Calculated properties

Task: estimate the r2SCAN result for RuGa₂ [Fddd] ((100) plane strained biaxially by +2%, remaining dimensions unchanged).
Answer: strain energy per atom 14.64 meV atom⁻¹ and mean in-plane stress (negative in compression) 7.958 GPa

Q: What does r2SCAN give for C15 TaV2 [Fd-3m]?
A: The lattice parameter a is 7.101 Å, the mass per unit volume is 10.49 g cm⁻³, the nearest-neighbor distance averaged over all atoms is 2.655 Å and the average distance d_avg from V to the 6 nearest atoms is 2.510 Å.
Experiment gives it a = 7.16 Å (diffraction).